Simulation summary

MS2 predicts that B₅P₃As₂ in R3m (+1.5% uniaxial strain along [0001]) has a calculated smallest direct gap of 3.066 eV. HSE06@PBE gives willemite-II Si₃N₄ in I4̄3d (+3% biaxial strain in the (001) plane) a calculated smallest direct gap of 5.504 eV. Experimentally, unstrained Si3N4 (cubic spinel, Fd-3m) has a band gap of 4.8 eV (powder, soft X-ray absorption and emission spectroscopy). HSE06 predicts that wurtzite InAs in P6₃mc has a calculated smallest direct gap of 0.220 eV. Experiment gives InAs (wurtzite, P63mc) a band gap of 0.48 eV (nanostructure, 10 K, polarized photocurrent spectroscopy). HSE06@PBE predicts that LaBiAl2O6 in I-42m has a calculated smallest direct gap of 4.068 eV. PBE0@PBE gives wurtzite AlN in P63mc a calculated smallest direct gap of 6.174 eV. Measurements on it find a band gap of 6.2 eV (wurtzite, 298 K). GW (G0W0@PBE) predicts that GaAlN₂ in P3m1 (+1% uniaxial strain along [0001]) has a calculated smallest direct gap of 4.047 eV. HSE06@PBE predicts that an atomically thin sheet of W₃MoS₈ (-2% uniaxial strain in its plane, at right angles to a shortest lattice vector) has a calculated smallest direct gap of 2.399 eV. WC predicts that an atomically thin sheet of MoWTe₃S has a calculated smallest direct gap of 1.030 eV. LDA gives SiGe in Ama2 (+4.5% shear strain between [001] and [010]) (remark: doubtful: the gap is so narrow that the bands may be crossed or inverted) a calculated smallest direct gap of 0.190 eV. WC gives HfZrO₄ in P2₁/m (+0.8% biaxial strain in the (001) plane) a calculated smallest direct gap of 4.234 eV. HSE06 gives Hf₃TiS₈ in P3̄m1 a calculated smallest direct gap of 1.269 eV. PBE0@PBE predicts that an atomically thin sheet of PbZnTe₂ has a calculated smallest direct gap of 2.563 eV. LDA+U predicts that SrCaTi₂O₆ in P4/mmm has a calculated smallest direct gap of 2.479 eV. PBEsol predicts that In2Ga3As5 in R3m (on the lattice of In2Ga3P5) has a calculated smallest direct gap of 0.297 eV. Measurements on Ga0.6In0.4As (alloy, F-43m) find a band gap of 0.9 eV (polycrystal, direct, n-type, extrapolated to 0 K, optical absorption). RPBE gives ScLuAlInO₆ in R3 (on the lattice of ScGaAlInO6) a calculated smallest direct gap of 4.150 eV. HSEsol predicts that AgScO₂ in R3̄m (on the lattice of AgInO2) has a calculated smallest direct gap of 4.264 eV. HSE06@PBE predicts that orthorhombic ZnSiN2 in Pna21 (+2.25% shear strain between [010] and [001]) has a calculated smallest direct gap of 4.965 eV. HSE06+D3(BJ) gives InGa₃Se₄ in P3m1 (-1% biaxial strain in the (0001) plane) a calculated smallest direct gap of 1.613 eV. r²SCAN+rVV10 gives Sc2O3 in P6/mmm a calculated smallest direct gap of 2.266 eV. Experimentally, Sc2O3 (bixbyite, Ia-3) has a band gap of 6.3 eV. PBE gives InAlPAs in P3m1 (-1.6% biaxial strain in the (0001) plane) a calculated smallest direct gap of 0.605 eV. HSE06 predicts that wurtzite InP in P63mc has a calculated smallest direct gap of 1.121 eV. In experiments on InP (P63mc), the band gap is 1.42 eV (nanostructure, 300 K, photoluminescence). PBE gives LiAg₃Cl₄ in C2/m (+3% biaxial strain in the (001) plane) a calculated smallest direct gap of 1.352 eV. PBE0@PBE gives ZnSn₂O₅ in Cmcm a calculated smallest direct gap of 3.423 eV. HSE06@PBE gives W₃MoTe₈ in Pmm2 a calculated smallest direct gap of 1.291 eV. MS2 gives InGaN2 in Cm a calculated smallest direct gap of 0.318 eV. In experiments on In0.5Ga0.5N (alloy, wurtzite, P63mc), the band gap is 1.75 eV (film, 295 K, optical absorption). GW (G0W0@PBE) gives InAlN₂ in P3m1 a calculated smallest direct gap of 1.793 eV. Experiment gives Al0.5In0.5N (alloy, wurtzite, P63mc) an optical gap of 2.56 eV (film, sputtered on sapphire, degenerate n-type 10^20-10^21 cm-3, Burstein-Moss shifted). GW (G0W0@LDA) gives fluorite HfO₂ a calculated smallest direct gap of 5.639 eV. Experimentally, HfO2 (monoclinic, P21/c) has a smallest direct gap of 5.61 eV (powder, 300 K, diffuse reflectance). HSE06@PBE predicts that Ta₂Nb₄O₁₅ in Cm has a calculated smallest direct gap of 4.743 eV. GW (G0W0@PBE) gives GeSi3 in P-4m2 (-1% biaxial strain in the (100) plane) a calculated smallest direct gap of 0.945 eV. HSE03 gives Ta₃VN₄O₄ in Cm (+3% uniaxial strain along [010]) a calculated smallest direct gap of 2.300 eV. LDA gives Sc2InAlGaN5 in Cm (+1.5% biaxial strain in the (001) plane) a calculated smallest direct gap of 1.913 eV. B3LYP gives zinc-blende CdTe in F4̄3m (-1% biaxial strain in the (111) plane) a calculated smallest direct gap of 1.677 eV. In experiments on unstrained CdTe (zincblende, F-43m), the band gap is 1.43 eV (298 K).